Lu2ScZn9 (P-3m1, trigonal) | PET-OMAD-S (machine-learned potential) | VRH shear modulus G 33.68 GPa | aggregate Young's modulus Y (VRH) 88.21 GPa | C11 142.0 GPa | C12 47.18 GPa | C13 45.29 GPa | C33 135.6 GPa
germanium (Ge) | PET-MAD-S 1.6 (machine-learned potential) | VRH shear modulus G 35.94 GPa | aggregate Young's modulus Y (VRH) 89.88 GPa | C11 95.33 GPa | C12 42.36 GPa | C44 44.09 GPa | VRH Poisson's ratio 0.250; vs measured: shear modulus = 53.82 GPa (298 K, quasi-isotropic), Young's modulus = 130 GPa, C11 = 128.5 GPa (single crystal, 298 K, adiabatic), C12 = 48.3 GPa (diamond, 300 K), C44 = 67.1 GPa (at room temperature, by ultrasonic waves, on a single crystal), Poisson's ratio = 0.28